Calculated properties

Q: What does PBEsol give for Lu₃O₈ in No. 189 (with the lattice vectors of U₃O₈)?
A: The electronic density of states near the Fermi level (within about 0.4 eV) is 1.659 states/eV per atom.

Q: What does BEEF-vdW give for Ni₇PtCuFe₃ in No. 47?
A: The average volume per atom is 11.9 Å^3/atom.

Q: What does rSCAN give for Ga₂Hf₆C in No. 123 (remark: doubtful: it includes the strain energy of another functional's geometry)?
A: The formation energy is -0.44 eV per atom.

Task: estimate the r2SCAN+rVV10 result for C₃H₆N₁₀O₃ in No. 1 (at 2 gigapascals).
Answer: hole effective mass (harmonic mean over directions) 1.755 m_e

Q: What does optB86b-vdW give for PtVNb₂ in No. 131 (without spin polarization)?
A: The electronic density of states near the Fermi level (within about 0.4 eV) is 1.181 states/eV per atom.

Task: estimate the HSE06 result for CuRh in No. 221.
Answer: electronic density of states near the Fermi level (within about 0.2 eV) 0.423 states/eV per atom, degree of spin polarisation around E_F -67.65 % and largest local magnetic moment (spin contribution) 1.142 μB

Task: estimate the SOGGA result for Ni₆PtSn in No. 123.
Answer: electronic density of states near the Fermi level (within about 0.4 eV) 1.257 states/eV per atom, degree of spin polarisation around E_F -29.09 % and largest local magnetic moment (spin contribution) 0.694 μB

Task: estimate the r2SCAN result for FeCu2Ga in P4/mmm (on the lattice of FeNi2Ga) (remark: doubtful).
Answer: atomic orbital magnetic moment (most magnetic element) 0.040 μB

Task: estimate the HSE06 result for Al₃Cu₂Pd in No. 123 (-0.8% equibiaxial strain in (001)).
Answer: electronic density of states near the Fermi level (within about 0.2 eV) 0.161 states/eV per atom

Q: What does r2SCAN give for In₄N₂PAs in No. 6?
A: The crystallographic density D_x is 5.984 g/cm^3 and the mean NN distance is 2.273 Å.

Task: estimate the PBEsol result for SnAg₃ in No. 44.
Answer: electronic density of states near the Fermi level (within about 0.2 eV) 0.273 states/eV per atom, average Fermi velocity 10.39 10⁵ m/s and structural energy difference relative to the Pmmn form 44.89 meV atom⁻¹

Task: estimate the PBEsol result for Cu3Au-type Cu₃Pd (ε_[001] = +1%, uniaxial).
Answer: average volume per atom 12.2 Å^3/atom
Experimentally, unstrained Cu3Pd (Pm-3m) has a volume of 12.56 Å³/atom (diffraction).

Task: estimate the PBEsol+SOC result for Tl₂MoNaF₆ in No. 225.
Answer: magnetic moment per atom 0.30 Bohr magnetons per atom

Task: estimate the r2SCAN result for PtRu in No. 51.
Answer: formation energy 0.10 eV per atom

Task: estimate the rVV10 result for V2MoGe2 in P4/mbm.
Answer: electronic density of states near the Fermi level (within about 0.2 eV) 0.928 states/eV per atom

Q: What does HSE06 give for In₃AgZn₂Ba₆ in No. 71?
A: The electronic density of states near the Fermi level (within about 0.4 eV) is 0.718 states/eV per atom.

Task: estimate the r2SCAN result for Ni₂VTi₂Zr₃ in No. 5.
Answer: average volume per atom 16.7 Å^3/atom

Q: What does r2SCAN+D3(BJ) give for Pt5PdS12 in C2/m?
A: The hole effective mass (harmonic mean over directions) is 1.740 m_e.

Q: What does r2SCAN give for ScCo in Cmcm (on the lattice of YCo)?
A: The magnetic moment per atom is 0.34 Bohr magnetons per atom.

Q: What does HSE06+D3 give for C₁₆H₁₂Te₂ in No. 4?
A: The calculated bandgap is 2.78 eV.

Q: What does r2SCAN give for LaZn4 in Cmcm?
A: The maximum first-shell bond length around zinc is 3.018 Å.

Q: What does SOGGA11 give for Bi₂Ca₅O₂ in No. 123?
A: The average volume per atom is 25.7 Å^3/atom.

Q: What does SevenNet-l3i5 (machine-learned potential) give for CoMnGe in No. 107 (remark: doubtful: it relaxed to a cell whose proportions differ from the given one's by over 8%)?
A: The frequency of the lowest Γ-point optical mode (negative values denote imaginary frequencies) is 141.7 cm⁻¹.

Q: What does HSE06 give for β-MnO2 in P42/mnm (+1.5% biaxial strain in the (001) plane)?
A: The magnetic moment per atom is 0.00 Bohr magnetons per atom.

Task: estimate the PBEsol result for ordered Si₀.₇₅Ge₀.₂₅C in No. 8 (Cm site ordering, fraction of unlike pairs = 33%).
Answer: configurational energy relative to the ordered Cm structure containing 42% unlike pairs -1.002 meV atom⁻¹

Q: What does r2SCAN give for SnSiGeO₆ in No. 1 (+1.6% equibiaxial strain in (010))?
A: The maximum first-shell bond length around silicon is 1.637 Å and the strain along the (010) plane normal is -1.628 %.

Q: What does r2SCAN-L give for TaNbZn6 in P4/mmm?
A: The electronic density of states near the Fermi level (within about 0.2 eV) is 0.341 states/eV per atom.

Task: estimate the PBEsol result for MoW₂Ta₃ in No. 65 (+1% equibiaxial strain in (100)) (remark: doubtful).
Answer: total energy per atom referenced to zero strain 3.104 meV atom⁻¹

Q: What does PET-OMat-S (machine-learned potential) give for Mo₂NbSiC₄ in No. 156 (P3m1 site ordering, fraction of unlike pairs = 10%)?
A: The configurational energy relative to the ordered P3m1 structure containing 20% unlike pairs is -3.904 meV atom⁻¹.

Q: What does PET-OMat-S (machine-learned potential) give for CuCsBr₃ in No. 139?
A: The G_H is 4.55 GPa, the E_Hill is 11.94 GPa, the C11 is 21.99 GPa, the C12 is 7.55 GPa, the C13 is 4.64 GPa and the C33 is 18.49 GPa.

Task: estimate the rev-vdW-DF2 result for HfTeSe₄ in No. 12.
Answer: average volume per atom 26.5 Å^3/atom

Task: estimate the PBEsol result for ZnBr₃ in No. 5.
Answer: hole effective mass (harmonic mean over directions) 1.812 m_e, G_H 4.24 GPa, E_Hill 10.20 GPa, Voigt-Reuss-Hill Poisson ratio ν_VRH 0.202 and longitudinal wave speed c_L in a polycrystal 1.702 km s⁻¹